SevenNet-0 (machine-learned potential) run on YRh3B2 (P6/mmm) finished: volume = 13.4 A^3/atom
SevenNet-0 (machine-learned potential) run on InRuF6 (R-3m) (remark: not the ground state) finished: volume = 14.0 A^3/atom
MACE-MPA-0 (machine-learned potential) run on Bi2MgO6 (C2/m) finished: volume = 12.5 A^3/atom
LDA run on B11 AuTi, +2% biaxial strain in the (001) plane finished: volume = 16.3 A^3/atom [experiment: unstrained AuTi (Pm-3m): volume 17.23 Å³/atom (diffraction)]
WC run on Ag3W5 (C2/m) finished: volume = 16.2 A^3/atom
PBEsol run on Bi3CuAuCo (P-3m1), -1.6% biaxial strain in the (11-20) plane finished: volume = 21.0 A^3/atom
AM05+SOC run on TaAs (Fm-3m) finished: volume = 17.6 A^3/atom
HSE12 run on IrGe (Pnma) finished: volume = 15.3 A^3/atom [experiment: volume 15.37 Å³/atom (diffraction)]
r2SCAN run on Mg4SiGe3P2As6 (P1) finished: volume = 23.6 A^3/atom
HSE06 run on In4MgLiSr6 (C2/m), -1% uniaxial strain along [100] finished: volume = 34.5 A^3/atom
MACE-MPA-0 (machine-learned potential) run on Mo7Ti6 (R-3m) finished: volume = 16.8 A^3/atom
PBEsol run on TiNi (P31m), +1% uniaxial strain along [0001] finished: volume = 13.1 A^3/atom [experiment: unstrained TiNi (P21/m): volume 13.70 Å³/atom (diffraction)]
MEAM (force field) run on NiTi7 (Im-3m) finished: volume = 16.6 A^3/atom
PBEsol run on chalcopyrite AlAgSe2, -0.8% uniaxial strain along [110] finished: volume = 24.0 A^3/atom [experiment: unstrained AlAgSe2 (I-42d): volume 23.83 Å³/atom (diffraction)]
PET-OMat-S (machine-learned potential) run on Ga2AgCuW4 (Pm) finished: volume = 15.9 A^3/atom
r2SCAN run on FeSc3O6 (Cmc21) (remark: not the ground state) finished: volume = 11.2 A^3/atom